First-principles data

Sr2InNbO6 in P21/c by GGA-PBEsol → calculated band gap 3.68 eV
lacunar spinel Nb4GaS8 by vdW-DF2 → calculated band gap 0.00 eV; vs expt.: band gap 0.13 eV (cubic lacunar spinel, single crystal, 300 K, infrared reflectivity)
chalcopyrite CdSnAs2 in I-42d by RPBE → longitudinal speed of sound 3.71 km/s, transverse speed of sound 2.06 km/s, Debye temperature 217 K; vs expt.: transverse speed of sound 2.06 km/s, Debye temperature 234 K (from lattice thermal conductivity and specific heat near 4 K)
yttrium iron garnet (YIG) by B3LYP → calculated band gap 3.30 eV; vs expt.: band gap 2.8 eV
Ag8GeS6 in Pna21 by MS2 (remark: it relaxed far from the starting structure) → volume 19.7 Å³ per atom; vs expt.: volume 19.99 Å³/atom (diffraction)
C14 Laves phase Fe2Ta by GGA-PBEsol → volume 12.3 Å³ per atom
PdSc in Pm-3m by r²SCAN+rVV10 → lattice constant a 3.282 Å; vs expt.: a = 3.283 Å (CsCl type)
Cr2AlC MAX phase in P63/mmc by revPBE+D3 → longitudinal speed of sound 8.42 km/s, transverse speed of sound 5.19 km/s, Debye temperature 774 K; vs expt.: longitudinal speed of sound 7550 m/s, or 7.55 km/s (211 MAX phase), transverse speed of sound 4770 m/s (211 MAX phase), Debye temperature 648 K (211 MAX phase, calorimetric)
niobium triselenide in P21/m by rVV10 → volume 22.7 Å³ per atom; vs expt.: volume 21.24 Å³/atom (diffraction)
TiRh3 in Pm-3m by MS2 → volume 13.8 Å³ per atom; vs expt.: volume 13.96 Å³/atom (diffraction)
body-centered cubic potassium metal by GGA-PBEsol → isotropic shear modulus 1.32 GPa, isotropic Young's modulus 3.56 GPa, isotropic Poisson's ratio 0.342, elastic constant C11 4.2 GPa, elastic constant C12 3.5 GPa, elastic constant C13 3.5 GPa; vs expt.: shear modulus 1.3 GPa (bcc), Young's modulus 3.52 GPa, Poisson's ratio 0.35 (bcc), C11 3.71 GPa (bcc, single crystal, 295 K, adiabatic), C12 3.14 GPa (cubic, single crystal, 295 K)
2MC-Sb5O7I by vdW-DF2 → formation energy -1.37 eV per atom